Computed values

Task: estimate the SevenNet-l3i5 (machine-learned potential) result for CuGa$_{5}$Se$_{8}$ [F-43m] (remark: without LO-TO splitting).
Answer: top zone-centre optical mode 236 cm⁻¹

Q: What does revPBE give for ZrAgZnC$_{2}$ [I-4m2]?
A: The average volume per atom is 19.5 A^3/atom.

Q: What does HSE03 give for a 2D sheet of BiSbS$_{3}$?
A: The theoretical direct band gap is 1.548 eV.

Task: estimate the PET-OMat-S (machine-learned potential) result for diamond cubic Si [Fd-3m].
Answer: isotropic shear modulus μ (Hill approximation) 59.82 GPa, Young's modulus (Voigt–Reuss–Hill average) 145.8 GPa, single-crystal elastic constant C11 147.1 GPa, single-crystal elastic constant C12 55.92 GPa, single-crystal elastic constant C44 71.74 GPa and VRH Poisson's ratio 0.218
Measurements on it find a shear modulus of 66.5 GPa, a Young's modulus of 170 GPa (single crystal, LSI chip), a C11 of 165 GPa (diamond, Brillouin scattering of the LA mode), a C12 of 63.94 GPa (cubic, single crystal, 298 K), a C44 of 79.51 GPa (diamond, single crystal) and a Poisson's ratio of 0.22 (polycrystal, polysilicon).